HgIn2Te2 (space group P21/m), (012) facet / r2SCAN+rVV10 / vacuum work function: 4.51 eV
CaCoSi2O6 (space group C2/c) / r2SCAN+U / average sound velocity v_m: 4.56 km s⁻¹ / longitudinal sound velocity along the fastest direction: 8.75 km s⁻¹ / minimum acoustic velocity v_min over all propagation directions: 3.55 km s⁻¹ / acoustic impedance Z (polycrystal): 27.7 MRayl / κ_min (Cahill, 300 K): 1.36 W m-1 K-1
Ni2TaGa (space group Fm-3m), (211) surface, no spin / DFT-r2SCAN / surface energy σ: 2.27 J/m^2
Mg2GaAsN4 (space group Pmn21) / TASK / computed E_g,dir^TASK − E_g,fund^TASK: 0.00 eV
FeGaO6Y2 (space group P21/c) / r2SCAN+U with the gap of HSE06, with independent particles / Im(ñ) of the film at 248 nm: 0.50 / real part of the film's complex refractive index at 248 nm: 2.35
SbAs3Te6 (space group P21/m) / DFT-HSE06 / computed direct band gap: 0.77 eV
Mo3W (space group Pm-3n) / r2SCAN, at 300 K with vibrations / V(300 K) from r2SCAN with phonon contributions: 16.03 Å3/atom
CdCu2SeSnTe3 (space group Cm) / DFT-HSE06 / computed bandgap energy: 0.68 eV
Er2O6Te (space group P42/mnm), at: M / r2SCAN, harmonic / frequency of the lowest-lying optic mode at the Brillouin-zone centre (r²SCAN, imaginary taken as negative): 59 cm⁻¹ / maximum Γ-point phonon frequency ω_max (r²SCAN, no non-analytic term correction): 767 cm⁻¹ / r2SCAN frequency of the softest cell-doubling mode (imaginary shown as negative): -11 cm⁻¹ / r2SCAN most negative phonon frequency (0 if no imaginary modes): -11 cm⁻¹ / highest frequency in the r²SCAN phonon dispersion: 767 cm⁻¹ / r2SCAN minimum phonon frequency at M (imaginary modes shown as negative): -11 cm⁻¹
BiO6VZn2 (space group P-1), temperature: 600, bands: hse06, doping: 19 / Boltzmann transport at a constant relaxation time (r2SCAN's bands fitted to HSE06's, with spin-orbit coupling) / thermopower at 600 K for 10¹⁹ cm⁻³ hole doping within the constant scattering time approximation: 523 μV/K / conductivity effective mass m*_c for 10¹⁹ cm⁻³ p-type doping at 600 K: 2.93 m0 / p-type complexity factor N_v*K* at 600 K and p = 10¹⁹ cm⁻³: 1.0 / p-type power factor maximised over carrier concentration at 600 K for a 10 fs scattering time: 16.1 μW/(cm K²) / maximum p-type power factor along the best axis at 600 K (τ = 10 fs): 21.8 μW/(cm K²) / p-type PF_best/PF_worst at 600 K and the optimal doping for the best axis: 2.1
GeMnNa2O4 (space group Pc), (010) facet / r2SCAN+U / surface energy σ: 0.71 J/m^2
Ta5Ga2As (space group Fmmm) / r2SCAN+rVV10 / plasma frequency along the a axis: 3.38 eV / ω_p,b: 3.00 eV / ω_p (E ∥ c): 2.24 eV / largest principal value of the plasma frequency tensor: 3.38 eV
Hf2O(PO4)2 (hafnium oxide phosphate) (space group Cmce) / DFT-r2SCAN / formation energy from the elements: -3.12 eV atom⁻¹
Ho2S (space group Pnma), (301) facet / DFT-r2SCAN / vacuum work function: 3.22 eV
Sb3Te2 (space group R-3m) / DFT-r2SCAN / formation energy from the elements: -0.04 eV atom⁻¹
BCuHg2S4 (space group I-4) / a thermal average over PBEsol's bands (fitted to HSE06's) / conduction-band conductivity mass m*_σ based on HSE06 band energies: 0.188 m0
CdLiSr3 (space group Cmcm) / r2SCAN+rVV10 / imaginary part of the interband dielectric function averaged over 800–2500 nm: 19.9 / volume-normalized absorption cross-section of a small spherical particle in water, averaged over λ = 700–1350 nm: 7.8 μm² per μm³ / volume-normalized absorption cross-section of a small spherical particle in water, averaged over λ = 400–700 nm: 52.1 μm² per μm³
Cu3Nb2O8 (space group P-1) / r2SCAN+U / maximum local magnetic moment: 0.71 Bohr magnetons / saturation magnetization: 0.00 T / lowest energy among non-FM spin configurations, referenced to FM: -7 meV per magnetic atom; vs measured: ordered moment 0.89 μB (for Cu, the larger of two copper sites' moments, at 1.6 K, by neutron diffraction, on a powder)
SnV4O12 (space group C2), (310) surface / r2SCAN+rVV10 (remark: may be polar) / surface energy σ: 0.74 J/m^2
AgCuSiTe4Zn (space group I-4) / r2SCAN, of the electrons alone, at long wavelengths / birefringence δ: 0.090 / n: 3.274
MgS4Zn3 (space group P-43m) / DFT-r2SCAN / average volume per atom: 20.3 Å3/atom
monoclinic BiO3Sr / r2SCAN+rVV10 / crystallographic density D_x: 7.47 g/cm^3 / decomposition energy (negative if stable): -11 meV atom⁻¹ / cohesive energy (E_coh): 4.67 eV atom⁻¹
ilmenite-type ZnGeO3 (space group R-3) / Boltzmann equation in the hybrid HSE06 / off-diagonal share of the lattice thermal conductivity at 300 K in an HSE06 BTE calculation: 4.26 % / ratio of largest to smallest principal lattice thermal conductivity at 300 K from the phonon Boltzmann equation at the HSE06 level: 1.59 / lattice contribution to the thermal conductivity at 300 K, minimized over direction (Boltzmann equation, HSE06 hybrid functional): 6.38 W m-1 K-1 / average fractional linewidth Γ/ω at T = 300 K from the HSE06 phonon BTE: 1.85 % / orientation-averaged phonon thermal conductivity at 300 K calculated with the HSE06 hybrid functional: 8.91 W m-1 K-1
cubic BZO (space group Pm-3m), (110) facet / r2SCAN+rVV10 / surface energy σ: 1.56 J/m^2
DyO6SbTi (space group Pna21) / DFT-r2SCAN / average volume per atom: 11.7 Å3/atom
Rh4SnZn3 (space group Im-3m) / DFT-r2SCAN / G: 88 GPa / Young modulus: 229 GPa
FeP4Si4 (space group P1) / DFT-r2SCAN / average volume per atom: 15.9 Å3/atom
Al10GeMgN12 (space group P-42m) / DFT-HSE06 / crystallographic density D_x: 3.49 g/cm^3 / decomposition energy (negative if stable): 40 meV atom⁻¹
AlGa3P4 (space group I-42m) / an optimally tuned hybrid (PBE-based) / tuned fraction of short-range exact exchange: 23.9 % / spatial spread of the Wannier orbital on which the hybrid functional is tuned: 3.33 Å²
CI3Th2 (space group C2/m) / DFT-r2SCAN / formation energy from the elements: -1.20 eV atom⁻¹
AlCuSTe (space group Cc), temperature: 600, bands: hse06, doping: 19 / Boltzmann transport at a constant relaxation time (r2SCAN's bands fitted to HSE06's, with spin-orbit coupling) / Seebeck coefficient at 600 K and an electron concentration of 10¹⁹ cm⁻³ in the constant relaxation time approximation: -394 μV/K / conductivity effective mass m*_c for 10¹⁹ cm⁻³ n-type doping at 600 K: 0.44 m0 / complexity factor at 600 K under 10¹⁹ cm⁻³ electron doping: 3.8 / power factor S²σ at optimal electron doping at 600 K for a relaxation time of 10 fs: 29.6 μW/(cm K²) / best-axis power factor S²σ at optimal electron doping at 600 K for a relaxation time of 10 fs: 30.9 μW/(cm K²) / best-to-worst-axis S²σ ratio at 600 K, at the electron concentration that maximises the best-axis S²σ: 1.1
K2PaF7 (potassium heptafluoroprotactinate(V)) (space group C2/c) / r2SCAN+rVV10 / crystallographic density D_x: 4.95 g/cm^3 / decomposition energy (negative if stable): -22 meV atom⁻¹ / cohesive energy (E_coh): 5.29 eV atom⁻¹